Computed values

At the PBEsol level, intermetallic Ta3NbNi8 [P3m1] shows an E_form of -0.25 eV atom⁻¹.

At the r2SCAN level, LiCuIn2Te4 [I-4] shows a volume per atom of 31.7 Å³/atom.

At the PET-OMat-S (machine-learned potential) level, ScInZr2N4 (scandium indium zirconium nitride) [Cmmm] shows a volume per atom of 12.2 Å³/atom.

At the HSE06@PBE level, Al2PAs [P3m1] ((0001) in-plane biaxial strain of +1.5%) shows a calculated energy band gap of 2.09 eV.

At the PBEsol level, Ba2SrSO6 [Fm-3m] shows a me* of 0.49 m0.

According to LDA, YAlO3 (yttrium aluminum oxide) [Imma] ((001) in-plane biaxial strain of +1%) has a me* of 0.77 m0.

At the vdW-DF level, Ge3Sn [P-4m2] shows a calculated energy band gap of 0.00 eV.

According to PBEsol, ScGaN2 (scandium gallium nitride) [P3m1] (with the lattice vectors of ScAlN2) has a lowest optical-branch frequency at the BZ center (negative for an imaginary mode) of 146.4 1/cm and a direction-averaged optical dielectric constant of 6.538.

At the PBE0@PBE level, Mg2Cd3Zn3O8 [P3m1] (-2.4% uniaxial strain along [0001]) shows a calculated smallest valence-to-conduction band gap at the same k-point of 2.393 eV.

At the SevenNet-l3i5 (machine-learned potential) level, Zr4Al3C6 [P63/mmc] (at 10 GPa) shows a volume per atom of 11.9 Å³/atom.

At the HSE06 level, 1T-PtS2 [P-3m1] shows a calculated energy band gap of 1.20 eV. Experiment gives PtS2 (P-3m1) a band gap of 0.95 eV (layer-type structure).

At the PBEsol level, Ti2Nb2CoRu3 [Fmmm] (-2.25% biaxial strain in the (100) plane) (remark: doubtful) shows a volume per atom of 14.3 Å³/atom.

At the PBEsol level, CoNiAl2 [Fm-3m] shows a net spin moment of 0.20 μB/atom.

According to PBEsol, K3ZnH5 (potassium zinc hydride) [I4/mcm] (ε_biax = +1.5% in the (100) plane, all other strains zero) has a strain energy of 0.083 meV atom⁻¹ and a direction-averaged in-plane stress σip (positive for tension) of 0.673 GPa.

According to PBE+D3(BJ), Sb2Se2Te [R-3m] ((0001) in-plane biaxial strain of -1%) has a strain energy of 1.503 meV atom⁻¹ and a direction-averaged in-plane stress σip (positive for tension) of -0.855 GPa.

According to PBEsol, GaAlP2 (gallium aluminum phosphide) [P3m1] (P = 2 GPa) has a static dielectric constant κ of 11.4.

At the PBE level, a sheet of InGaSe2 (-0.75% biaxial strain in its plane) shows a strain energy of 0.856 meV atom⁻¹ and an average in-plane stress (tensile positive) of -0.558 N/m.

According to TPSS, Hg5S4Se [Imm2] (remark: doubtful: it includes the strain energy of another functional's geometry) has an E_form of -0.11 eV atom⁻¹.

At the PBE level, LaLuNb2O8 [I-4] (remark: doubtful) shows a directional harmonic mean hole mass ⟨1/mh*⟩⁻¹ of 2.191 m0.

According to PBE+D3(BJ), trigonal Te [P3_121] (uniaxially strained by -4.5% along [1-100]) has an a of 4.184 Å, a length of lattice vector c of 6.041 Å, a mass per unit volume of 6.740 g/cm3, a mean NN distance of 2.918 Å, a shortest center-to-vertex distance in the Te coordination polyhedron of 2.918 Å and a longest Te–X distance (X = first-shell neighbor) of 2.929 Å. In the lab, unstrained Te (rhombohedral, P3121) shows a density of 6.232 g/cm³. In the lab, unstrained Te (selenium type, hexagonal, P3121) shows a = 4.457, c = 5.929 Å.

At the PBEsol level, TiSn2Si3O12 [P2] ((100) in-plane biaxial strain of +2%) shows a volume per atom of 15.6 Å³/atom.

At the AM05 level, intermetallic Ni2AgCuAl2 [Amm2] (ε_biax = +3.6% in the (001) plane, all other strains zero) shows an electronic density of states near the Fermi level (within about 0.2 eV) of 0.408 states/eV per atom, a strain energy of 36.21 meV atom⁻¹ and a direction-averaged in-plane stress σip (positive for tension) of 9.489 GPa.

At the PBE level, hexagonal diamond Si [P6_3/mmc] shows a mass per unit volume of 2.275 g/cm3, a mean NN distance of 2.366 Å, an a of 3.855 Å, a length of lattice vector c of 6.371 Å and a d_min(Si–any atom) of 2.366 Å. Experiment gives it a = 3.8, c = 6.28 Å (Si(IV), hexagonal hP4, 293 K, metastable phase). Experiment gives Si (Fd-3m) a density of 2.3 g/cm³ (298 K, rounded value).

According to PBE, TiSiC2 [P-4m2] has a Debye temperature (elastic) of 630.1 K.

At the LDA (VWN) level, MnFe2Co [Pmmm] shows a calculated energy band gap of 0.00 eV.

At the MACE-MPA-0 (machine-learned potential) level, W2MoSi6 (tungsten molybdenum silicide) [C2/m] shows a volume per atom of 13.5 Å³/atom.

At the PBE level, LaYSc2O6 (lanthanum yttrium scandium oxide) [P3m1] shows an E_form of -3.37 eV atom⁻¹.

At the HSE06 level, HfZr3O8 [P-42m] (-2% biaxial strain in the (110) plane) shows a calculated smallest valence-to-conduction band gap at the same k-point of 5.804 eV.

According to PBE, Sr2Co2O5 (strontium cobalt oxide) [P4/mmm] (collinear AFM, moments changing sign from one (100) plane to the next) has a net spin moment of 0.05 μB/atom.

According to PBEsol, CrTaO4 (chromium tantalum oxide) [Cmcm] has a me* of 0.84 m0.

At the PBEsol level, LaLuO3 [Pnma] (+3% uniaxial strain along [001], other dimensions held) shows a calculated energy band gap of 4.08 eV. Experiment gives LaLuO3 (Pnma) an optical gap of 5.6 eV (at an unstated temperature, on a single crystal).

According to vdW-DF2, Ru2Ni3Zn [P4/mmm] (on the lattice of Fe2Ni3Zn) has an electronic density of states near the Fermi level (within about 0.4 eV) of 0.997 states/eV per atom.